Simulation summary

Q: What does r²SCAN give for CrAlBeSe<sub>4</sub> (Imma, orthorhombic)?
A: The V/N is 19 Å³/atom.

Q: What does r²SCAN give for zinc-blende SnSi?
A: The V/N is 27 Å³/atom.

Task: estimate the HSE result for MoBO3 (R-3c).
Answer: V/N 10 Å³/atom

Task: estimate the HSE result for Zn<sub>5</sub>Rb<sub>2</sub>Sb<sub>4</sub> (Cmcm, orthorhombic).
Answer: V/N 27 Å³/atom
As measured, it has a volume of 26.49 Å³/atom (200 K, diffraction).

Q: What does r²SCAN give for Tl<sub>2</sub>Pt (Fm-3m, cubic)?
A: The V/N is 25 Å³/atom.
Experimentally, Tl2Pt (I4/mcm) has a volume of 21.58 Å³/atom (diffraction).

Task: estimate the GGA-PBEsol result for ZnSc<sub>3</sub>B<sub>5</sub> (Cmcm, orthorhombic).
Answer: V/N 11 Å³/atom

Q: What does r²SCAN+U give for Al<sub>4</sub>NiZnO<sub>8</sub> (F-43m, cubic)?
A: The V/N is 9 Å³/atom.

Task: estimate the HSE result for Re<sub>2</sub>CrMgLi<sub>2</sub>B<sub>6</sub>P<sub>12</sub> (P31m, trigonal).
Answer: V/N 13 Å³/atom